{"compound": "AlGaO3", "space_group": "R3c", "system": "+2.4% uniaxial strain along [0001]", "method": "PBEsol", "lattice parameter along the a axis [Å]": 4.867, "unit-cell edge length c [Å]": 13.52, "D_calc [g/cc]": 5.198, "mean nearest-neighbor separation [Å]": 1.891, "shortest Al–neighbor distance in the first coordination shell [Å]": 1.884, "maximum first-shell bond length around aluminum [Å]": 1.982}
{"compound": "AlO3Y", "space_group": "I4/mcm", "measured": "AlO3Y (orthorhombic perovskite, Pnma): density = 5.35 g/cm³", "method": "PBE", "lattice parameter along the a axis [Å]": 5.254, "unit-cell edge length c [Å]": 7.480, "D_calc [g/cc]": 5.271, "mean nearest-neighbor separation [Å]": 1.980, "d_min(Al–any atom) [Å]": 1.870}
{"compound": "WSeTe", "system": "sheet, +6% uniaxial strain along a shortest lattice vector", "method": "PBE", "WF [eV]": 4.8}
{"compound": "rock-salt InN", "space_group": "Fm-3m", "system": "-0.75% biaxial strain in the (001) plane", "measured": "unstrained InN (P63mc): volume = 15.39 Å³/atom (diffraction)", "method": "RPBE", "V/N [Å³ per atom]": 13}
{"compound": "Fe5Nb3V3Zn", "space_group": "R3m", "method": "PBE", "V/N [Å³ per atom]": 14}
{"compound": "Ta3Si4As2", "space_group": "C222", "method": "PET-OMat-S (machine-learned potential)", "remark": "without LO-TO splitting", "highest Γ-point phonon frequency [cm-1]": 384}
{"compound": "O2Si", "space_group": "P6222", "system": "+2% uniaxial strain along [0001], other dimensions held", "method": "r2SCAN", "mean nearest-neighbor separation [Å]": 1.617, "shortest O–neighbor distance in the first coordination shell [Å]": 1.617, "maximum first-shell bond length around oxygen [Å]": 1.617}
{"compound": "MoNbO8V", "space_group": "Cm", "system": "+2% uniaxial strain along [001]", "method": "r2SCAN", "hole eff. mass (directional harmonic avg.) [m0]": 2.126, "energy relative to the unstrained structure [meV/atom]": 1.528, "uniaxial stress (+ tensile, − compressive) [GPa]": 2.050}